Computed values

| Formula | Symmetry | Case | Functional | Remark | Result | measured |
|---|---|---|---|---|---|---|
| tetragonal Pt₄Ag₅ | I4/mmm | - | r2SCAN meta-GGA | - | G 44 GPa; modulus of elasticity in tension 122 GPa | - |
| monoclinic KV₃O₈ | P2₁/m | - | DD-RSH-CAM | - | calculated band gap Eg 5.02 eV | band gap = 1.91 eV (powder, diffuse reflectance) |
| orthorhombic Sc₄AsTe₃ | Cmmm | - | DFT (PBEsol) | - | D_calc 5.67 g/cm^3; energy above the lowest-energy combination of other phases 48 meV/atom; DOS at EF 0.53 per eV per atom | - |
| orthorhombic BeAl₂O₄ | Pnma | - | r2SCAN meta-GGA | - | volume 8.1 Å3/atom | volume = 8.16 Å³/atom (diffraction) |
| AgZn2AlTe4 | I-42m | (110) surface | r2SCAN+rVV10 | - | semilocal EA 3.78 eV; E_vac − E_VBM (semilocal DFT) 5.39 eV | - |
| triclinic Ga₂GeO₅ | P1̄ | - | r2SCAN meta-GGA | - | r2SCAN-calculated ε_inf 3.68 | - |
| (101̄7)-oriented rhombohedral Hf₂Mn₃Ni surface | R3̄m | - | r2SCAN meta-GGA | - | surface formation energy 2.36 J/m² | - |
| cubic TbMgCo₄ | F4̄3m | - | r2SCAN meta-GGA | - | ΔHf -0.08 eV per atom | - |
| Y16CuZn7S32 | P-43m | - | r2SCANh | the magnetic order is undecided | net magnetic moment μ 0.02 μB/atom | - |
| WNi3 | Pmmn | (011) surface, no spin | DFT (PBEsol) | - | surface formation energy 2.95 J/m² | - |
| hexagonal Ti₆Si₂B | P6̄2m | - | r2SCAN meta-GGA | - | net magnetic moment μ 0.00 μB/atom | - |
| Cs8LaSm7Ge8Se32 | P1 | - | HSEsol | - | ΔHf -1.34 eV per atom | - |
| (311̄)-oriented monoclinic Sc₅S₇ surface | C2/m | - | r2SCAN meta-GGA | - | r²SCAN adsorption energy E_ads of molecularly adsorbed NH₃ -1.17 eV | - |
| tetragonal Sc₂GeO₂ | I4/mmm | - | r2SCAN+rVV10 | - | incompressibility 86 GPa | - |
| (110)-oriented orthorhombic PrSi surface | Pnma | - | r2SCAN meta-GGA | - | electron work function 3.05 eV | - |
| orthorhombic Ni₅IrIn₃PbSn₂ | Pmm2 | - | r2SCAN meta-GGA | the magnetic order is undecided | net magnetic moment μ 0.00 μB/atom | - |